First-principles data

tetragonal AuAgBa4 (P4/mmm)
functional: DFT-r2SCAN
ΔEf: -0.33 eV per atom

hexagonal KCu7CdO8Se2Cl9 (P63/mmc)
functional: r²SCAN+U
energy above the hull (EAH): 5 meV/atom
theoretical density: 3.82 g/cm3

trigonal RbK2GdAs2O8 (P-3m1)
functional: DFT-r2SCAN
m(Gd): 6.85 Bohr magnetons

Fr2VI6 (R-3m)
functional: r²SCAN+U+rVV10
plasma energy: 1.38 eV
root-mean-square Fermi velocity: 1.51 ×10⁵ m/s
ρ·λ: 44.0 ×10⁻¹⁶ Ω m²
lowest plasma frequency ωp: 1.32 eV
max. plasma freq.: 1.48 eV
ρ × λ (best axis): 38.5 ×10⁻¹⁶ Ω m²

tetragonal Ni9Zr2Hf (P4/mmm)
functional: DFT-r2SCAN
cell volume per atom: 12.8 A^3/atom

tetragonal Al4PtGd2Ge2 (I4/mmm)
functional: DFT-r2SCAN
average atomic basin volume of gadolinium from Bader analysis: 19.4 Å³
average atomic basin volume of platinum from Bader analysis: 39.8 Å³
average atomic basin volume of aluminum from Bader analysis: 8.7 Å³
average atomic basin volume of germanium from Bader analysis: 30.9 Å³

monoclinic CsSO3F (P21/c)
functional: DFT-r2SCAN
electron DOS effective mass: 0.53 m₀
electron effective density of states (Nc) at 300 K: 9.6e+18 cm⁻³
CB1–CB2 separation: 1.32 eV
effective hole mass: 47 m₀
hole density-of-states effective mass: 29 m₀
hole effective density of states (Nv) at 300 K: 3.9e+21 cm⁻³

cristobalite-type BAsO4 (I-4)
functional: DFT-r2SCAN
bulk elastic modulus: 58 GPa
experimental value: bulk modulus = 49 GPa (powder, high-pressure X-ray diffraction)

triclinic NiAg2GeS4 (P1)
functional: DFT-r2SCAN
ΔEf: -0.33 eV per atom

monoclinic NbFeSe3 (P21/m)
functional: r²SCAN+rVV10
largest sphere-integrated spin magnetic moment: 2.81 Bohr magnetons

La3Al2Si4 (C2/m)
functional: DFT-r2SCAN
plasma energy: 3.86 eV
root-mean-square Fermi velocity: 4.99 ×10⁵ m/s
ρ·λ: 18.0 ×10⁻¹⁶ Ω m²
lowest plasma frequency ωp: 3.21 eV
max. plasma freq.: 4.34 eV
ρ × λ (best axis): 14.7 ×10⁻¹⁶ Ω m²

triclinic Mn3TeO8 (P1)
functional: r²SCAN+U
bulk elastic modulus: 182 GPa

rhombohedral Ir3LaBa2O12 (R-3m)
functional: DFT-r2SCAN
largest sphere-integrated spin magnetic moment: 0.69 Bohr magnetons

monoclinic BiLa6P2S3 (C2/m)
functional: r²SCAN+rVV10
stiffness coefficient c44: 75.2 GPa
stiffness coefficient c55: 34.6 GPa
stiffness coefficient c66: 31.2 GPa
stiffness coefficient c15: 20.6 GPa
stiffness coefficient c25: -10.2 GPa
stiffness coefficient c35: -7.2 GPa

tetragonal Ir3Pu5 (I4/mcm)
functional: DFT-r2SCAN
CIE 1976 lightness: 80
CIELAB a* (+ red, − green): 1
CIELAB b*: 4
C*ab: 4

trigonal Cu2Ni3Co (P-3m1)
functional: DFT-r2SCAN
absolute value of the nuclear quadrupole coupling constant of nickel: 6.72 MHz
highest-frequency Ni NQR line: 3.53 MHz